DFT results

formula & symmetry & system & theory & volume [Å³/atom] & experiment \\
\hline
Cu2CoSe3 & P-6m2 & - & DFT-PBE & 20.1 & - \\
SnSi$_{3}$C$_{4}$ & No. 156 & (0001) in-plane biaxial strain of +1.5% & DFT (LDA) & 11.7 & - \\
body-centered cubic Au & - & - & TPSS & 17.5 & Au (Fm-3m): volume = 16.88 Å³/atom (293 K, diffraction) \\
GeSn3O8 & P312 & - & PET-OMAD-S+D3(BJ) (machine-learned potential) & 21.4 & - \\
Nb$_{4}$NiSi & No. 124 & - & DFT-PBEsol & 15.7 & - \\
Tl$_{14}$Fe$_{2}$O$_{9}$ & No. 143 & - & PBE+U & 23.6 & - \\
Ga$_{3}$As$_{2}$Bi & No. 119 & - & PBE+D3(BJ) & 25.9 & - \\
GeSb$_{2}$Te$_{4}$ & No. 119 & - & PET-MAD-S 1.6 (machine-learned potential) & 31.8 & - \\
CaC2-type BaO$_{2}$ & - & - & DFT-PBE & 17.0 & volume = 16.33 Å³/atom (diffraction) \\
Cs2NaBiI6 & Fm-3m & +0.75% biaxial strain in the (111) plane & PET-MAD-S 1.6 (machine-learned potential) & 47.2 & - \\
Sc2AlBi3 & P-6m2 & - & DFT-PBEsol & 26.6 & - \\
SiO$_{2}$ & No. 15 & - & DFT-PBE & 15.6 & volume = 17.22 Å³/atom (diffraction) \\
Sn$_{2}$GeTe$_{3}$ & No. 164 & - & DFT (r2SCAN) & 30.5 & - \\
rock-salt AgF & No. 225 & - & DFT-PBE & 15.9 & volume = 14.89 Å³/atom (diffraction) \\
Hf3NbC4 & Pm-3m & at 4 GPa & PET-MAD-S 1.6 (machine-learned potential) & 11.9 & - \\
CdGa$_{2}$O$_{4}$ spinel & - & - & DFT-PBE & 11.9 & - \\
AlYO3 & P3m1 & +1% biaxial strain in the (0001) plane & DFT-PBE & 12.7 & unstrained AlYO3 (P63/mmc): volume = 12.34 Å³/atom (diffraction) \\
Ge3Sn & P63mc & - & SevenNet-l3i5 (machine-learned potential) & 26.4 & - \\
ZrWN2 & P-6m2 & +2% uniaxial strain along [0001] & DFT-PBE & 11.2 & - \\
BiSbO$_{4}$ & No. 65 & under an applied pressure of 4 GPa & SevenNet-l3i5+D3(BJ) (machine-learned potential) & 13.9 & BiSbO4 (C2/c) at ambient pressure: volume = 12.86 Å³/atom (293 K, diffraction) \\
CdZnTe2 & P-4m2 & - & revPBE+D3 & 31.9 & - \\
EuZnSiSe$_{4}$ & No. 40 & (010) in-plane biaxial strain of +0.5% & DFT (LDA) & 23.8 & - \\
Fe$_{3}$TeO$_{6}$ & No. 146 & - & DFT-PBEsol & 10.9 & - \\
Ti5MoAl10 & P4mm & - & PET-OMat-S (machine-learned potential) & 15.8 & - \\